Computed values

crystal & symmetry & system & experimental value & theory & remark & result \\
\hline
Co$_{2}$ScSi$_{2}$Zr & Pmc2$_{1}$, #26 & - & - & r²SCAN & - & E$_{f}$ -0.80 eV per atom \\
Cd$_{6}$Sb$_{2}$Te$_{4}$Zn & P2$_{1}$/c, #14 & - & - & r2SCAN+rVV10 & - & shear modulus 16 GPa; Young's modulus 42 GPa \\
Ge$_{2}$Li$_{2}$Mg$_{3}$Se$_{8}$ & P2$_{1}$/m, #11 & - & - & r²SCAN & - & mass density 4.21 g cm⁻³; energy relative to the most stable decomposition products 47 meV per atom; cohesive energy per atom 3.40 eV per atom \\
Sc3AlN2 & P63/mmc & - & - & r²SCAN & - & mass density 3.62 g cm⁻³; energy relative to the most stable decomposition products 59 meV per atom; cohesive energy per atom 5.78 eV per atom; total density of states (TDOS) at E$_{F}$ 0.35 per eV per atom \\
BCo$_{5}$NiSc$_{2}$ & I4mm, #107 & - & - & r²SCAN & - & bulk modulus 172 GPa \\
C$_{10}$Mo$_{13}$ & Imm2, #44 & spin-unpolarized & - & r²SCAN & - & volume per atom 11.1 Å^3/atom \\
TaMoTe2S2 & R-3m & - & - & optB86b-vdW & - & net magnetic moment μ 0.00 μ_B/atom \\
Ba5Bi2O2 & P4/mmm & (110) surface & - & r2SCAN+rVV10 & - & surface energy 0.63 J m-2 \\
(01$\bar{1}$2) Ba$_{2}$Cu$_{2}$Te surface & R$\bar{3}$m, #166 & - & - & r²SCAN & - & surface energy 0.46 J m-2 \\
ordered CaTe$_{0.8}$S$_{0.2}$ & R$\bar{3}$m, #166 & - & - & r2SCAN+rVV10 & - & net magnetic moment μ 0.00 μ_B/atom \\
half-Heusler NiSnTh & - & - & - & r2SCANh & - & E$_{f}$ -0.80 eV per atom \\
Ge2WO2F6 & Pc & - & - & HSE06 & - & calculated lowest direct bandgap 4.22 eV; calculated band-gap energy (incl. SOC) 4.17 eV \\
ordered ZrVGe$_{0.75}$Si$_{0.25}$ & P4mm, #99 & - & - & r²SCAN & - & bulk modulus 135 GPa \\
NiSi$_{2}$U & Cmcm, #63 & - & - & r²SCAN & - & volume per atom 16.4 Å^3/atom \\
(10$\bar{1}$16) Bi$_{6}$La$_{2}$NiS$_{2}$SrY$_{5}$ surface & R3m, #160 & - & - & RPBE & - & RPBE adsorption energy of H -0.06 eV \\
BiKO$_{2}$ & C2/c, #15 & - & - & an optimally tuned hybrid (PBE-based, with a spin-orbit correction) & - & calculated energy difference ΔE$_{g}$ between the smallest direct and fundamental band gaps using the optimally tuned (OT) hybrid 0.00 eV \\
(0001) Cu$_{2}$LiP surface & P$\bar{3}$m1, #164 & slab: large & - & r²SCAN & - & H adsorption energy (r2SCAN) 0.11 eV; CO adsorption energy (r2SCAN) -0.38 eV; difference in adsorption energy (H minus CO) at the r2SCAN level 0.49 eV \\
CuGePt$_{14}$ & P2/m, #10 & - & - & r²SCAN & - & net magnetic moment μ 0.00 μ_B/atom \\
As$_{27}$B$_{26}$Ga & F$\bar{4}$3m, #216 & hydrogen in an interstitial position ($\mathrm{H_{i}}$) & - & the study of a defect (r2SCAN, against HSE06's band edges) & - & defect formation energy E$_{f}$ (E$_{F}$ at midgap, most favorable chemical potentials) 2.93 eV \\
ReV$_{2}$ & I4/mmm, #139 & hydrogen in an interstitial position ($\mathrm{H_{i}}$) & - & r²SCAN & in a cell of 12 atoms & single-atom hydrogen binding energy in the host 0.09 eV; excess volume of the cell with one added H atom over the pristine cell 2.6 Å^3 \\
(211) SiTe$_{2}$ surface & I2$_{1}$3, #199 & - & - & r2SCAN+rVV10 & - & surface energy 0.32 J m-2 \\
HoPdSb & P6$_{3}$mc, #186 & - & - & r²SCAN & - & E$_{f}$ -1.19 eV per atom \\
(211) Heusler GeNi$_{2}$Zn surface & - & spin-unpolarized & - & r²SCAN & - & workfunction 4.70 eV \\
AgMg$_{3}$Te$_{5}$Tl & P1, #1 & - & - & r2SCAN+rVV10 & - & volume per atom 33.9 Å^3/atom \\
(010) triclinic CuO$_{4}$W surface & P$\bar{1}$, #2 & - & - & the study of adsorption in HSE06 (starting from r2SCAN's structures) & - & energy of adsorption of H$_{2}$O from the Heyd–Scuseria–Ernzerhof (HSE06) functional -0.69 eV; energy of adsorption of NH$_{3}$ from the Heyd–Scuseria–Ernzerhof (HSE06) functional -0.95 eV; E$_{ads}$(H$_{2}$O) − E$_{ads}$(NH$_{3}$) (HSE06) 0.26 eV \\
(01$\bar{1}$2) Se$_{2}$Sr$_{3}$Te surface & P$\bar{3}$m1, #164 & - & - & r2SCAN+rVV10 & - & surface energy 0.47 J m-2 \\
pyrite-type MgO$_{2}$ & - & - & - & the study of doping limits (r2SCAN, against HSE06's band edges) & - & p-type Fermi-level pinning energy above the valence-band maximum -0.49 eV \\
Cu$_{14}$Ga$_{6}$In$_{7}$O$_{28}$Tl & P$\bar{3}$, #147 & temperature: 300, carriers: electrons, doping: 19 & - & r²SCAN & - & electron mobility μ$_{e}$ at 300 K along the second-highest-mobility axis (AMSET) 97 cm² V⁻¹ s⁻¹; POP share of the total electron scattering rate at 300 K (pure crystal) 92 %; inverse electron lifetime due to polar phonons in the impurity-free crystal at 300 K 33.4 per ps; AMSET-calculated mobility at 300 K for an electron concentration of 10¹⁹ cm⁻³ 65 cm² V⁻¹ s⁻¹; electrical conductivity at an electron concentration of 10¹⁹ cm⁻³ and 300 K (AMSET) 105 S/cm; AMSET-calculated best-axis power factor (PF) at 300 K, maximized over electron concentration 5.3 μW/(cm K²) \\
Hf$_{3}$O$_{9}$Rh$_{2}$ & C2/c, #15 & - & - & r²SCAN & - & net magnetic moment μ 0.00 μ_B/atom \\
Li$_{2}$MgSe$_{4}$Sn & P2$_{1}$2$_{1}$2$_{1}$, #19 & - & Li2MgSe4Sn (orthorhombic): density = 3.867 g/cm³ (calculated from X-ray cell) & r2SCAN+rVV10 & - & mass density 3.76 g cm⁻³; energy relative to the most stable decomposition products 43 meV per atom; cohesive energy per atom 3.46 eV per atom \\
triclinic BiNbO$_{4}$ & - & - & volume = 13.55 Å³/atom (diffraction) & r²SCAN & - & volume per atom 13.8 Å^3/atom \\
(10$\bar{1}$0) LiNi$_{2}$Sn$_{2}$ surface & P$\bar{3}$m1, #164 & spin-unpolarized & - & r²SCAN & - & workfunction 3.50 eV \\